DFT results

r2SCAN+SOC predicts that CdScAu [P-62m] has an E_form of -0.64 eV/atom.
HSE06 hybrid DFT gives MgZrCoIn [F-43m] an E_form of -0.02 eV/atom.
DFT (PBEsol) predicts that HfV3SiC2 [Cmcm] has an E_form of -0.63 eV/atom.
r2SCAN meta-GGA predicts that CuZn2Ge [P6_3/mmc] has an E_form of 0.15 eV/atom.
MACE-MPA-0 (machine-learned potential) predicts that MnCo2Pt8 [C2/m] has an E_form of -0.16 eV/atom.
PET-OMat-S (machine-learned potential) predicts that L21 Co2FeAl has an E_form of -0.36 eV/atom. Measurements on Co2FeAl (alloy, Pm-3m) find a formation enthalpy of -90 kJ/mol (298 K, high-temperature direct synthesis calorimetry).
DFT (PBEsol) gives Na2TcF6 [P-3m1] an E_form of -2.29 eV/atom.
mBEEF predicts that Ba2Au4InSi3 [P-4m2] has an E_form of -0.52 eV/atom.
r2SCAN meta-GGA gives IrIn6O12 [R-3] an E_form of -1.57 eV/atom.
PET-OMAD-S (machine-learned potential) predicts that MgHgZnCdS4 [Cm] has an E_form of -0.76 eV/atom.
PET-OMat-S+D3(BJ) (machine-learned potential) gives Sc4In3N7 [I4/mmm] (I4/mmm order with 38% unlike pairs) an E_form of -1.13 eV/atom.
r2SCAN+rVV10 gives Zr4Ni4Si3Ge [Pm] an E_form of -0.93 eV/atom.
DFT (PBEsol) gives PdGa4 [Ccce] an E_form of -0.24 eV/atom.
PBEsol+D3(BJ) predicts that Cs4Mg2SnSi [Amm2] has an E_form of -0.19 eV/atom.
MS-B86bl gives CaCo2Sn7 [I4/mmm] (remark: doubtful: it includes the strain energy of another functional's geometry) an E_form of -0.20 eV/atom.
r2SCAN meta-GGA predicts that Pt3CuAl4 [Pmmm] has an E_form of -0.84 eV/atom.
HSE06 hybrid DFT gives Mo2Ru7Co3 [Pm] (remark: doubtful: it includes the strain energy of another functional's geometry) an E_form of 0.11 eV/atom.
DFT (PBEsol) gives TiNb2TaSi4 [Pmm2] an E_form of -0.45 eV/atom.
MACE-MPA-0+D3(BJ) (machine-learned potential) gives Ir4Bi4TeS3 [R3] an E_form of -0.31 eV/atom.
PET-OMat-S (machine-learned potential) predicts that Sn3Ge4SeTe6 [C2/m] has an E_form of -0.17 eV/atom.
SevenNet-l3i5 (machine-learned potential) predicts that Ti2NbMoCo4Al4 [Cm] has an E_form of -0.40 eV/atom.
r2SCAN meta-GGA gives VRuCoPd [Pmmm] an E_form of -0.04 eV/atom.
rev-vdW-DF2 gives Sn2V2STe7 [P3m1] an E_form of -0.17 eV/atom.
r2SCAN meta-GGA gives PbZrS3 [Pm-3m] an E_form of -1.11 eV/atom.
DFT (PBEsol) gives Tl2LiAgBr2Cl2 [Pmm2] an E_form of -0.99 eV/atom.
PET-OMat-S (machine-learned potential) gives La2CoFeSi4 [Amm2] an E_form of -0.69 eV/atom.
DFT-LDA predicts that NbSnPt2S8 [P2/m] (remark: doubtful: it relaxed to a cell whose proportions differ from the given one's by over 8%) has an E_form of -0.74 eV/atom.
r2SCAN meta-GGA predicts that BaSrHgSn [F-43m] has an E_form of -0.75 eV/atom.
N12 predicts that Co4In3Sn3 [P2/c] (remark: doubtful: it includes the strain energy of another functional's geometry) has an E_form of -0.16 eV/atom.
HSE06 hybrid DFT gives Ba2ZrSTe2Se [Immm] (remark: doubtful: it includes the strain energy of another functional's geometry) an E_form of -1.89 eV/atom.
PET-OMat-S (machine-learned potential) gives FeCoPd4Ni10 [C2/m] an E_form of 0.04 eV/atom.
DFT (PBEsol) gives Cs2ScBr5 [P4/mmm] an E_form of -1.95 eV/atom.